DFT results

CrB-type NbB (+2.25% biaxial strain in the (001) plane) was studied in r²SCAN, where its density of electronic states g(E) within roughly 0.2 eV on either side of the Fermi level equals 0.251 states/eV per atom, its avg. Fermi velocity v_F equals 5.819 10⁵ m/s, its energy difference ΔE with respect to the unstrained lattice equals 19.44 meV atom⁻¹ and its mean in-plane stress (negative in compression) equals 11.73 GPa.
Ti2Pt3 (space group Cmcm) was studied in TASK, where its density of electronic states g(E) within roughly 0.2 eV on either side of the Fermi level equals 0.537 states/eV per atom.
Within HSE, Si2Te3 (space group P-31m) (+2.25% shear strain between [1-100] and [11-20]) is found to have a density of electronic states g(E) within roughly 0.2 eV on either side of the Fermi level of 0.306 states/eV per atom.
Within HSE12s, MgGa (space group C2/m) is found to have a density of electronic states g(E) within roughly 0.2 eV on either side of the Fermi level of 0.343 states/eV per atom and an avg. Fermi velocity v_F of 11.22 10⁵ m/s.
Mo2RhNi (space group Pmmn) (+0.75% biaxial strain in the (001) plane) was studied in r²SCAN, where its density of electronic states g(E) within roughly 0.2 eV on either side of the Fermi level equals 0.649 states/eV per atom, its energy difference ΔE with respect to the unstrained lattice equals 2.169 meV atom⁻¹ and its mean in-plane stress (negative in compression) equals 3.545 GPa.
Within GGA-PBEsol, Nb4ZrFe5 (space group P4/mmm) (at 6 GPa) is found to have a density of electronic states g(E) within roughly 0.2 eV on either side of the Fermi level of 0.877 states/eV per atom, a spin polarization around the Fermi energy of 64.06 %, an arithmetic mean of the Voigt and Reuss shear moduli of 58.59 GPa, an E_Hill of 162.1 GPa, a C11 of 326.9 GPa and a C12 of 183.8 GPa.
Within GGA-PBEsol, VSnS4 (space group I-4) is found to have a density of electronic states g(E) within roughly 0.2 eV on either side of the Fermi level of 0.417 states/eV per atom.
Zr2Co2Li (space group Immm) (-3% uniaxial strain along [010]) was studied in optB86b-vdW (remark: doubtful: the average over energy may be far from the value at the Fermi level itself, and can even change the other way), where its density of electronic states g(E) within roughly 0.2 eV on either side of the Fermi level equals 0.830 states/eV per atom.
Within vdW-DF2, kotulskite (PdTe) (space group P63/mmc) (+3.38% shear strain between [1-100] and [0001]) is found to have a density of electronic states g(E) within roughly 0.2 eV on either side of the Fermi level of 0.514 states/eV per atom and an avg. Fermi velocity v_F of 5.670 10⁵ m/s.
CaCuAl4Ge2 (space group R-3m) was studied in OFR2, where its density of electronic states g(E) within roughly 0.2 eV on either side of the Fermi level equals 0.206 states/eV per atom.
Ta5WMo4 (space group P4/mmm) was studied in r²SCAN, where its density of electronic states g(E) within roughly 0.2 eV on either side of the Fermi level equals 0.721 states/eV per atom.
TaNb6 (space group I4/mmm) was studied in r2SCAN+SOC, where its density of electronic states g(E) within roughly 0.2 eV on either side of the Fermi level equals 1.475 states/eV per atom.
Within GGA-PBEsol, TiW2Al2 (space group P4/mbm) is found to have a density of electronic states g(E) within roughly 0.2 eV on either side of the Fermi level of 0.368 states/eV per atom, an arithmetic mean of the Voigt and Reuss shear moduli of 118.2 GPa, an E_Hill of 294.2 GPa, a C11 of 320.1 GPa, a C12 of 116.0 GPa and a C13 of 134.6 GPa.
A15 Cr3Rh was studied in HISS, where its density of electronic states g(E) within roughly 0.2 eV on either side of the Fermi level equals 0.742 states/eV per atom.
Within vdW-DF2, Cr2TaZrC4 (space group P2/m) (on the lattice of Cr2TaNbC4) is found to have a density of electronic states g(E) within roughly 0.2 eV on either side of the Fermi level of 0.627 states/eV per atom, a spin polarization around the Fermi energy of 44.47 % and a largest single-site spin moment (m_max) of 1.847 μ_B.
UCoGa (space group P-62m) (+2.4% biaxial strain in the (0001) plane, other dimensions held) was studied in optB88-vdW+SOC, where its density of electronic states g(E) within roughly 0.2 eV on either side of the Fermi level equals 1.557 states/eV per atom, its largest single-site spin moment (m_max) equals 1.152 μ_B and its maximum absolute m_orb over all atomic sites equals 1.180 μ_B.
Within vdW-DF-cx, WP2 (space group Cmc21) (+3.6% shear strain between [100] and [001]) is found to have a density of electronic states g(E) within roughly 0.2 eV on either side of the Fermi level of 0.178 states/eV per atom.
Within HSE, SrPd2CdAl (space group I-4m2) (on the lattice of SrPd2GaAl) is found to have a density of electronic states g(E) within roughly 0.2 eV on either side of the Fermi level of 0.362 states/eV per atom, an arithmetic mean of the Voigt and Reuss shear moduli of 19.24 GPa, an E_Hill of 54.08 GPa, a C11 of 110.5 GPa, a C12 of 74.28 GPa and a C13 of 96.43 GPa.
Within GGA-PBEsol, CoNi5 (space group C2/m) is found to have a density of electronic states g(E) within roughly 0.2 eV on either side of the Fermi level of 1.311 states/eV per atom, a spin polarization around the Fermi energy of -75.72 % and a largest single-site spin moment (m_max) of 1.709 μ_B.
FeCo2Ni (space group I-4m2) (-0.8% biaxial strain in the (001) plane) was studied in HSE, where its density of electronic states g(E) within roughly 0.2 eV on either side of the Fermi level equals 0.328 states/eV per atom, its spin polarization around the Fermi energy equals -42.07 % and its largest single-site spin moment (m_max) equals 3.225 μ_B.
La2Au3Al4Ge (space group P-4m2) was studied in r2SCAN+SOC, where its density of electronic states g(E) within roughly 0.2 eV on either side of the Fermi level equals 0.358 states/eV per atom.
Within vdW-DF-cx, Cu2HgGeSe3Te (space group Cm) (+1.2% uniaxial strain along [010]) is found to have a density of electronic states g(E) within roughly 0.2 eV on either side of the Fermi level of 0.058 states/eV per atom.
Within optB86b-vdW, Co4Pd3Ni3 (space group P3m1) (+2% uniaxial strain along [11-20]) is found to have a density of electronic states g(E) within roughly 0.2 eV on either side of the Fermi level of 1.184 states/eV per atom, a spin polarization around the Fermi energy of -69.36 % and a largest single-site spin moment (m_max) of 1.821 μ_B.
CoSn4 (space group P4/nbm) (+1% biaxial strain in the (001) plane) was studied in HSE (remark: doubtful), where its density of electronic states g(E) within roughly 0.2 eV on either side of the Fermi level equals 0.262 states/eV per atom and its energy difference ΔE with respect to the unstrained lattice equals 2.912 meV atom⁻¹.
Pt5Zn (space group P4/mmm) was studied in GGA-PBEsol, where its density of electronic states g(E) within roughly 0.2 eV on either side of the Fermi level equals 1.257 states/eV per atom, its arithmetic mean of the Voigt and Reuss shear moduli equals 68.82 GPa, its E_Hill equals 189.5 GPa, its C11 equals 402.4 GPa, its C12 equals 162.0 GPa and its C13 equals 217.8 GPa.
Within optB86b-vdW, Ti3TaTl2C2 (space group P3m1) (at 4.5 GPa) is found to have a density of electronic states g(E) within roughly 0.2 eV on either side of the Fermi level of 0.372 states/eV per atom.
full-Heusler Co2FeAl was studied in GGA-PBEsol, where its density of electronic states g(E) within roughly 0.2 eV on either side of the Fermi level equals 0.283 states/eV per atom, its avg. Fermi velocity v_F equals 6.014 10⁵ m/s, its spin polarization around the Fermi energy equals 49.82 %, its largest single-site spin moment (m_max) equals 2.690 μ_B, its MAE (positive for easy axis) equals 0.000 meV atom⁻¹ and its K_MCA (> 0 for an easy axis) equals 0.000 MJ/m³. Experimentally, CoFe0.5Al0.5 (Pm-3m) has an ordered moment of 2.68 μB (film, 10 nm, for Fe, 300 K, XMCD sum rules).
TiMnPt2 (space group P4/mmm) was studied in MS2 (remark: doubtful), where its density of electronic states g(E) within roughly 0.2 eV on either side of the Fermi level equals 0.623 states/eV per atom, its avg. Fermi velocity v_F equals 3.609 10⁵ m/s, its spin polarization around the Fermi energy equals -71.33 % and its largest single-site spin moment (m_max) equals 3.217 μ_B.
Within r²SCAN, CaLaAuCd (space group F-43m) is found to have a density of electronic states g(E) within roughly 0.2 eV on either side of the Fermi level of 0.693 states/eV per atom, an avg. Fermi velocity v_F of 4.553 10⁵ m/s, an arithmetic mean of the Voigt and Reuss shear moduli of 19.90 GPa, an E_Hill of 53.16 GPa, a C11 of 76.74 GPa and a C12 of 42.61 GPa.
Within r2SCAN+SOC, L10 NiFe (space group P4/mmm) (+2.25% shear strain between [001] and [110]) is found to have a density of electronic states g(E) within roughly 0.2 eV on either side of the Fermi level of 0.566 states/eV per atom, a largest single-site spin moment (m_max) of 2.849 μ_B and a maximum absolute m_orb over all atomic sites of 0.041 μ_B. Experimentally, unstrained Fe0.5Ni0.5 (alloy, Fm-3m) has an ordered moment of 2.6 μB (for Fe, neutron diffraction and magnetometry).
Within GGA-PBEsol, BaNiPdP4 (space group I-4m2) is found to have a density of electronic states g(E) within roughly 0.2 eV on either side of the Fermi level of 0.362 states/eV per atom, an arithmetic mean of the Voigt and Reuss shear moduli of 37.70 GPa, an E_Hill of 101.2 GPa, a C11 of 143.8 GPa, a C12 of 103.4 GPa and a C13 of 76.82 GPa.
Within GGA-PBEsol, Zr3N2 (space group R-3c) is found to have a density of electronic states g(E) within roughly 0.2 eV on either side of the Fermi level of 0.442 states/eV per atom.